Computed values

1. 2H-LaBr2: r2SCAN+rVV10 atomic volume 33.5 Å³/atom; vs measured: volume 33.71 Å³/atom (diffraction)
2. Ba3Bi2Te2S4 (R-3m), n-type conduction: HSE06 + SOC Seebeck coefficient S at T = 600 K and doping concentration 1e+18 cm⁻³ -286 μV/K, Seebeck coefficient S at T = 600 K and doping concentration 1e+19 cm⁻³ -171 μV/K, Seebeck coefficient S at T = 600 K and doping concentration 1e+20 cm⁻³ -57 μV/K
3. Ca2MnWN4 (Pmn21): r2SCAN spontaneous electric polarisation (P_s) 93.5 μC/cm², switching energy barrier ΔE (upper limit) 148 meV per atom, upper limit on the depth of the polar energy well 148 meV per atom, upper bound on the theoretical polarization switching field 34.0 MV/cm, energy difference ΔE (non-polar reference minus polar structure) 148 meV per atom
4. YPaSe4 (C2/m), T/K = 300: r2SCAN+rVV10 cubic anharmonic force as a percentage of the harmonic force at classical thermal displacements 19, percentage of the inverse lifetime of heat-carrying phonons due to four-phonon collisions 11, coherences' conductivity κ_C as a percentage of total lattice thermal conductivity 1
5. Fe2BP3O12 (P63/m), at 300 K: r2SCAN+U phonon thermal conductivity along the a axis 5.9 W m-1 K-1, κ_lat (b axis) 5.9 W m-1 K-1, κ_L along c 5.8 W m-1 K-1
6. AuCrSe4 (P2/m), T/K = 300: r2SCAN cutoff frequency for 50% of the phonon heat transport 52 cm^-1, cutoff frequency for 90% of the phonon heat transport 97 cm^-1
7. K3CaHP2O8 (C2/m), holes in the valence band: r2SCAN + SOC Seebeck coefficient S at room temperature and doping concentration 1e+18 cm⁻³ 680 μV/K, Seebeck coefficient S at room temperature and doping concentration 1e+19 cm⁻³ 482 μV/K, Seebeck coefficient S at room temperature and doping concentration 1e+20 cm⁻³ 286 μV/K, Seebeck coefficient S at room temperature and doping concentration 1e+21 cm⁻³ 118 μV/K
8. La2CuAlS5 (Cmc21): r2SCAN phonon frequency ω of the mode with the highest Raman intensity 277 cm^-1, percentage share of the strongest Raman line in the spectrum's area 10, Raman efficiency of the strongest peak 230 ×10⁻⁹ per cm per sr, spectrally integrated Raman efficiency (all bands) 2200 ×10⁻⁹ per cm per sr, average electronic dielectric constant 7.26
9. Ba2YCu3O6F (Pmmm): r2SCAN (remark: has imaginary modes) maximum imaginary frequency in the phonon spectrum (given as negative) -38 cm^-1, phonon cut-off frequency ν_max 663 cm^-1, highest LO phonon frequency at Γ 663 cm^-1
10. LiTbSe2 (R-3m): r2SCAN average on-site force constant of Li 13 N/m, average on-site force constant of Tb 125 N/m, average on-site force constant of Se 90 N/m
11. ScCuGa2 (Cmcm): r2SCAN electrical resistivity along the a axis at room temperature 25 μΩ cm, electrical resistivity along the b axis at room temperature 19 μΩ cm, resistivity ρ_c at room temperature 28 μΩ cm
12. RbNbO3 (P4mm): r2SCAN c_V(298 K) 0.441 kJ/(kg K)